In3V2As3 in R32
functional: r2SCAN meta-GGA
magnetic moment per atom: 0.6 μB/atom

trigonal HfTiVTe$_6$ in P3m1, in the HfZrVTe$_6$ lattice
functional: DFT-LDA
magnetic moment per atom: 0.1 μB/atom

trigonal MoReS$_3$Se in P3m1
functional: PBE+D3(BJ)
magnetic moment per atom: 0.0 μB/atom

cubic Fe$_{13}$Sn$_3$ in Pm$\bar{3}$m
functional: TPSS
magnetic moment per atom: 1.8 μB/atom

orthorhombic Fe$_3$Co in Cmmm, uniaxial strain ∥ [010]: +3%
functional: DFT-LDA
magnetic moment per atom: 2.3 μB/atom
experiment: unstrained Fe3Co (phase not stated): saturation moment per atom 2.5 μB (approximate peak value of Fe-Co alloys near this composition)

NaCl-type cerium monoantimonide
functional: TPSS
remark: doubtful: the cell isn't fully relaxed
magnetic moment per atom: 0.4 μB/atom
experiment: saturation moment per atom 1 μB (field-aligned paramagnetic phase above the 1/3 plateau, single crystal, SQUID magnetometry)

rhombohedral MnSnO$_3$ (manganese metastannate) in R$\bar{3}$, in the MnGeO$_3$ lattice
functional: GGA-PBEsol
magnetic moment per atom: 0.0 μB/atom

monoclinic Gd$_4$S$_3$Br$_6$ in C2/c
functional: PBE+U
magnetic moment per atom: 0.0 μB/atom